Simulation summary

| Compound | Symmetry | System | Method | Remark | Result | experimental value |
|---|---|---|---|---|---|---|
| SiGe | P-3m1 | -1.5% [0001] uniaxial strain | GFN1-xTB (tight binding) | - | lowest optical phonon frequency at Γ (imaginary shown as negative) 50.33 cm⁻¹ | - |
| SnHfO<sub>4</sub> | P4/nbm | - | PET-OMAD-S (machine-learned potential) | - | volume per atom 11.1 Å^3/atom | - |
| CrV<sub>2</sub>B<sub>2</sub> | P4/mbm | - | GGA-PBE | - | formation enthalpy -0.70 eV atom⁻¹ | - |
| cubic ZrBaO<sub>3</sub> | Pm-3m | Amm2 starting geometry | SevenNet-l3i5 (machine-learned potential) | - | volume per atom 15.4 Å^3/atom | volume 14.73 Å³/atom (diffraction) |
| CuPt-ordered Ga<sub>2</sub>PAs | - | +1.6% [0001] uniaxial strain | HSE | - | calculated min. direct gap 1.503 eV | GaP0.5As0.5 (alloy, F-43m): smallest direct gap 2.04 eV (polycrystal, 1e+17 carriers per cm³, 300 K, electroreflectance) |
| C15 V<sub>2</sub>Hf | Fd-3m | - | GGA-PBEsol | - | D(E) averaged from about 0.2 eV below to about 0.2 eV above E<sub>F</sub> 2.106 states/eV per atom | - |
| FeCoPtNi | Pmmm | -0.75% uniaxial strain along [010] | GGA-PBEsol | doubtful | average Fermi velocity 3.641 10⁵ m/s | - |
| CuP<sub>2</sub> | P2<sub>1</sub>/c | +1% biaxial strain in (010), no Poisson relaxation | GGA-PBE | doubtful | average in-plane stress (tensile positive) 2.003 GPa | - |